## TaPt2 (Cmcm)
DFT (PBEsol) results
electrical resistivity at 300 K: 23.1 μΩ cm

## rhombohedral PtTe (R3̄m)
r2SCAN meta-GGA results
root-mean-square Fermi speed ⟨v_F²⟩^(1/2): 8.74 10⁵ m/s
mean in-plane plasma energy ħω_p from r²SCAN: 6.83 eV

## orthorhombic BaTlPbBi (Pmmm)
r²SCAN+rVV10 results
density: 9.54 g/cm^3
E_hull (compound itself excluded from the hull): 39 meV atom⁻¹
atomisation energy per atom: 3.09 eV/atom
density of states at the Fermi energy: 0.40 per eV per atom

## K2Si4O9 (P-3)
r²SCAN, of the electrons alone, at long wavelengths results
index of refraction (n): 1.479
linear birefringence: 0.002
observed: K2Si4O9 (amorphous): refractive index = 1.495 (at 589 nm)

## hexagonal KCu₄P₂ (P6₃/mmc)
r²SCAN+rVV10 results
V/N: 16.3 A^3/atom

## BaZn2P2 (I4/mmm)
r2SCAN meta-GGA results
remark: without LO-TO splitting
top zone-centre optical mode: 307 cm⁻¹

## cubic Sr₄Ga₃Al₃O₁₂Te (P4̄3n)
r2SCAN meta-GGA results
remark: without LO-TO splitting
top zone-centre optical mode: 926 cm⁻¹

## tetragonal LuBi₂O₄Cl (P4/mmm)
r²SCAN+D4 results
V/N: 16.2 A^3/atom
observed: volume = 16.18 Å³/atom (diffraction)

## As2P2S4 (C2/c)
r²SCAN with independent particles and HSE06's gap, at long wavelengths results
independent-particle birefringence Δn in the long-wavelength limit: 0.030
n(0) (IPA): 2.40

## monoclinic AlWO₄ (C2/m)
r2SCAN meta-GGA results
TDDFT reflectance at 58.4 nm: 15.8 %
TDDFT reflectance at 30.4 nm: 0.68 %
1/α at 58.4 nm (TDDFT): 5.9 nm
1/α at 30.4 nm (TDDFT): 20.1 nm

## PbHgF4 (P4/mmm)
HSE06 hybrid DFT results
calculated minimum direct energy gap: 4.04 eV

## orthorhombic CoTe₂ (Pnnm)
DFT-LDA results
E_form: -0.26 eV/atom
observed: formation enthalpy = -19.5 kcal/mol (measured at 603-723 K, corrected to 298 K with estimated heat capacity change, emf cell)

## tetragonal Ta₃NiH (P4₂/mmc)
r2SCAN meta-GGA results
maximum zone-center phonon frequency without the nonanalytic correction: 1870 cm⁻¹
lowest optical phonon frequency: 52 cm⁻¹
ν(H) for oscillation in unison with its own images: 1495 cm⁻¹

## hexagonal Mg₂GaB₂ (P6₃/mmc), wavelength: 830, thickness: 10
r²SCAN, from the optical spectrum results
Drude plasma frequency: 6.32 eV

## tetragonal MgIn₂Te₄ (P4̄2m)
r²SCAN+rVV10 results
electron DOS mass: 0.17 m_e
m*_e along the lightest axis: 0.16 m_e
electron effective mass in the heaviest direction: 0.21 m_e
energy of the next band above the CBM at the same k-point, relative to the CBM: 0.16 eV
hole density-of-states effective mass: 2.07 m_e
hole effective mass in the lightest direction: 0.73 m_e

## tetragonal Y₂Cu₂Cd (P4/mbm)
r2SCAN meta-GGA results
α_sol (flat surface): 39 %
negative of the ratio of the real to the imaginary part of the permittivity at 633 nm: 0.57
reflectance (633 nm): 59 %
T_vis (10 nm film): 42 %